Simulation summary

1. tetragonal VMnCoGe (space group P4mm, no. 99): BLYP+SOC density of states within about 0.2 eV of the Fermi energy 0.833 states/eV per atom
2. orthorhombic uranium diarsenide (space group Pnma, no. 62): MACE-MPA-0 (machine-learned potential) average volume per atom 22 A^3/atom [expt.: UAs2 (P4/nmm): volume 21.15 Å³/atom (diffraction)]
3. TiZrVTe6 (space group Cm), +1.6% biaxial strain in the (001) plane: DFT (r2SCAN) net spin moment 0.2 μB/atom
4. Tl2PbZn2S4 (space group C2/m), on the lattice of Cs2PbZn2S4: DFT (PBEsol) me* 0.27 m₀